First-principles data

C4H10N2O4 [Pccn]
functional: r2SCAN+D3(BJ)-ATM
mean atomic volume: 8 A^3/atom
measured: volume 8.60 Å³/atom (293 K, diffraction)